crystal & symmetry & system & measured & method & remark & result \\
\hline
ordered Ta$_{0.5}$Nb$_{0.5}$W & Pm & - & - & r²SCAN & - & λ$_{ep}$ 0.423; electronic mean free path ℓ at 300 K 10.04 nm \\
HfO & P-62m & - & - & r²SCAN & - & density ρ 12.98 g/cm^3; mean NN distance 2.161 Å; a 5.209 Å; unit cell dimension c 3.176 Å; mean radius of the first coordination shell around the hafnium site 2.216 Å \\
O$_{3}$Se & Pnna & - & O3Se (P-421c): formation enthalpy = -39.9 kcal/mol (298 K) & r²SCAN & - & E$_{form}$ -0.28 eV per atom \\
α-V2O5 & Pmmn & +3% biaxial strain in the (100) plane & unstrained V2O5 (Pmmn): smallest direct gap = 2.3 eV (powder, diffuse reflectance) & r2SCAN+D3(BJ) & - & theoretical E$_{g}$^dir 2.584 eV \\
NiSiTi & P6$_{3}$mc & - & NiSiTi (Pnma): volume = 13.19 Å³/atom (diffraction) & r²SCAN & - & V/N 13.3 Å³/atom \\
ordered Mg$_{0.8}$Zn$_{0.2}$O & Immm & - & - & rigid-ion Morse (force field) & - & V/N 9.4 Å³/atom \\
Ag$_{5}$Ba$_{2}$BiS$_{4}$Se$_{2}$ & C2/m & - & - & PET-MAD-S 1.6+D3(BJ) (machine-learned potential) & - & bulk modulus K 53 GPa \\
GaIn$_{2}$Sn$_{3}$Sr$_{2}$Zn$_{2}$ & C2 & - & - & PET-OMat-S (machine-learned potential) & - & V/N 26.9 Å³/atom \\
BaCuSn$_{3}$ & I4mm & - & - & PBEsol & doubtful & D(E) averaged from about 0.4 eV below to about 0.4 eV above E$_{F}$ 0.265 states/eV per atom \\
AsCsLi$_{2}$ & R$\bar{3}$m & - & - & QSGW & - & theoretical electronic band gap 1.94 eV \\
Co$_{2}$Ni$_{3}$RhSc$_{6}$ & Immm & - & - & SevenNet-l3i5 (machine-learned potential) & - & Hill-averaged shear modulus G$_{H}$ 34.64 GPa; Young's modulus (Voigt–Reuss–Hill average) 94.95 GPa; Poisson's ratio from the Hill-averaged bulk and shear moduli 0.370; longitudinal sound speed in the polycrystalline material 5.373 km s⁻¹; transverse acoustic velocity v$_{T}$ in polycrystalline form 2.437 km s⁻¹; Debye temperature derived from elastic moduli 325.9 K \\
NaCuHgSiSSe3 & P1 & - & - & SevenNet-0 (machine-learned potential) & - & Hill-averaged shear modulus G$_{H}$ 7.78 GPa; Young's modulus (Voigt–Reuss–Hill average) 21.52 GPa; Poisson's ratio from the Hill-averaged bulk and shear moduli 0.382; longitudinal sound speed in the polycrystalline material 2.912 km s⁻¹; transverse acoustic velocity v$_{T}$ in polycrystalline form 1.272 km s⁻¹; Debye temperature derived from elastic moduli 145.8 K \\
CdF$_{6}$Th & Fm$\bar{3}$m & - & - & HSE06 & - & C44 7.23 GPa; Poisson's ratio from the Hill-averaged bulk and shear moduli 0.358 \\
Al$_{2}$CaPt & R3m & - & - & HSE06 & - & theoretical electronic band gap 0.00 eV \\
La2Al2S & R-3m & on the lattice of La2Al2Se & - & r²SCAN & - & D(E) averaged from about 0.2 eV below to about 0.2 eV above E$_{F}$ 0.406 states/eV per atom; Drude plasma energy ħω_p averaged over directions 2.659 eV; in-plane Drude plasma frequency 2.598 eV; Drude plasma energy ħω_p along the c axis 2.777 eV; direction-averaged ρλ 29.85 10⁻¹⁶ Ω m²; ρλ perpendicular to the c-axis 31.29 10⁻¹⁶ Ω m² \\
Al$_{2}$As$_{6}$Ga$_{5}$Sb & R3m & +3% uniaxial strain along [11-20] & - & PBEsol & - & a 4.054 Å; unit cell dimension c 69.15 Å; density ρ 4.837 g/cm^3; mean NN distance 2.465 Å; shortest Sb–neighbor distance in the first coordination shell 2.569 Å; d$_{max}$ from Sb to its first coordination shell 2.641 Å \\